{"formula": "cubic ScN", "xc": "MS2", "remark": "doubtful: it includes the strain energy of another functional's geometry", "formation energy [eV per atom]": -2.1, "experiment": "formation enthalpy -284.5 kJ/mol (single crystal, 298 K)"}
{"formula": "Ga2AlP3", "sg": "P3m1", "case": "-1% biaxial strain in the (0001) plane", "xc": "GFN1-xTB (tight binding)", "energy relative to the unstrained cell [meV/atom]": 2.121, "mean in-plane stress, positive in tension [GPa]": -1.588}
{"formula": "Ba₂TiRuO₆", "sg": "P4/mmm", "case": "+1% (100) biaxial strain", "xc": "GGA-PBE", "density of states within about 0.2 eV of the Fermi level [states/eV per atom]": 0.382, "spin polarisation near the Fermi level [%]": 18.36, "energy relative to the unstrained cell [meV/atom]": 1.941, "mean in-plane stress, positive in tension [GPa]": 2.559}
{"formula": "orthorhombic tridymite (SiO2)", "sg": "C2221", "xc": "MACE-MPA-0 (machine-learned potential)", "volume [Å³ per atom]": 16, "experiment": "volume 15.08 Å³/atom (diffraction)"}